Calculated properties

ScTiPbN (P-3m1) (P-3m1 order with 0% unlike pairs) was studied in DFT (r2SCAN), where its electronic density of states near the Fermi level (within about 0.4 eV) equals 0.476 states/eV per atom. wurtzite InAs (+1.6% biaxial strain in the (10-10) plane, other dimensions held) was studied in MACE-MPA-0 (machine-learned potential), where its strain-induced change in total energy equals 5.612 meV/atom and its mean in-plane stress (negative in compression) equals 1.825 GPa. Within MACE-MPA-0 (machine-learned potential), Sr2Au2PAs (P-6m2) (+2.4% uniaxial strain along [11-20]) is found to have a strain-induced change in total energy of 4.050 meV/atom and a uniaxial stress (tension positive) of 2.204 GPa. Within DFT (PBEsol), Be2STe (I-42d, No. 122) is found to have an atomic volume of 17.7 Å³/atom. CaB4O7 (Cmcm, No. 63) (+3.6% biaxial strain in the (001) plane, other dimensions held) was studied in mBJ (remark: doubtful), where its effective mass of electrons equals 4.13 mₑ. Within PET-OMat-S (machine-learned potential), Pd4In3Sn3 (Pm) is found to have a GH of 22.15 GPa, an aggregate Young's modulus Y (VRH) of 60.70 GPa, a highest zone-center phonon frequency of the computed cell of 173.8 cm-1, an energy relative to the P2/c ordering of -5.068 meV/atom, a polycrystalline Poisson's ratio ν (Hill average) of 0.370 and a polycrystalline P-wave velocity of 3.489 km/s. Within hybrid DFT (HSE06), TiTa3 (Fm-3m) is found to have an electronic density of states near the Fermi level (within about 0.2 eV) of 1.331 states/eV per atom and a Fermi velocity averaged over the Fermi surface of 4.832 10⁵ m/s. Al7P4Sb3 (R3, No. 146) (-3% biaxial strain in the (11-20) plane, other dimensions held) was studied in TPSSh, where its calculated Eg equals 1.51 eV. PdIn (Pm-3m, No. 221) (+2.4% biaxial strain in the (110) plane) was studied in PET-OMat-S (machine-learned potential), where its strain-induced change in total energy equals 8.806 meV/atom and its mean in-plane stress (negative in compression) equals 3.052 GPa. CH4N2Se (P4/nmm, No. 129) was studied in DFT (LDA) (remark: doubtful: it relaxed to a cell whose proportions differ from the given one's by over 8%), where its calculated Eg^dir equals 3.457 eV. Within SevenNet-l3i5 (machine-learned potential), Sr4Sb2S (I4/mmm, No. 139) is found to have a compression modulus of 33 GPa. Within DFT (r2SCAN), Ag2CdSnSe3Te (Amm2, No. 38) is found to have an atomic volume of 29.6 Å³/atom. Within DFT (LDA), La6GeTe3S2 (C2/m, No. 12) (-1.2% uniaxial strain along [010]) is found to have an electronic density of states near the Fermi level (within about 0.4 eV) of 0.426 states/eV per atom. Within DFT (r2SCAN), HgWF6 (R-3m, No. 166) is found to have an atomic volume of 19.7 Å³/atom. Within TASK, Hg3Zn3SSe5 (P3m1, No. 156) is found to have an effective mass of electrons of 0.11 mₑ. In experiments on PbMoO4 (I41/a) at ambient pressure, the C33 is 91.7 GPa (experiment of Coquin 1971). In experiments on PbMoO4 (I41/a) at ambient pressure, the Young's modulus is 66 GPa, the C11 is 109.2 GPa (single crystal), the C12 is 63.2 GPa (single crystal, 293 K) and the C13 is 50.7 GPa (single crystal, 293 K). In experiments on PbMoO4 (wulfenite, I41/a) at ambient pressure, the shear modulus is 25 GPa (single crystal, 298 K, isotropic average). Within PET-MAD-S 1.6 (machine-learned potential), PbMoO4 (I41/a, No. 88) (at 16 GPa) is found to have a GH of 20.35 GPa, an aggregate Young's modulus Y (VRH) of 58.17 GPa, an elastic constant C11 of 192.9 GPa, an elastic constant C12 of 156.3 GPa, an elastic constant C13 of 104.0 GPa and an elastic constant C33 of 154.9 GPa. Within DFT (LDA), TaW3SSe7 (P3m1) is found to have an electronic density of states near the Fermi level (within about 0.4 eV) of 0.201 states/eV per atom. Within SevenNet-l3i5 (machine-learned potential), PtNi4 (I4/mmm, No. 139) is found to have a minimum optical phonon frequency ω_min at the Γ point (imaginary modes negative) of 90.78 cm-1. Within DFT (LDA), Cs2CoSeSF (Cm) (remark: doubtful) is found to have a reciprocal of the direction-averaged inverse hole effective mass of 2.539 mₑ. When C2HgN2S2 (C2/m) is measured, the volume is 20.12 Å³/atom (diffraction). C2HgN2S2 (Cmce) was studied in r²SCAN+D3(BJ), where its atomic volume equals 19.0 Å³/atom. Within DFT (LDA), Ba2Sc2O5 (P21/c, No. 14) (remark: doubtful: it includes the strain energy of another functional's geometry) is found to have an E_form of -3.27 eV per atom. Within HSE06+D3, W2Mo2S2Te5Se (Cm, No. 8) is found to have a cell length a of 11.63 Å, a b-axis length of 6.733 Å, a c-axis length of 8.159 Å, a ρ of 8.053 g/cm³, an average nearest-neighbor distance of 2.529 Å and a conventional unit-cell parameter β of 120.1 deg. InAl3P4 (Amm2, No. 38) (on the lattice of GaAl3P4) was studied in hybrid DFT (HSE06), where its calculated Eg equals 1.93 eV. Measurements on unstrained SiC (α, P63mc) find an electron mass of 0.6 m_e (averaged effective mass). Within DFT (PBEsol), 8H-SiC (P63mc) (-2.4% biaxial strain in the (11-20) plane, other dimensions held) is found to have an effective mass of electrons of 0.37 mₑ.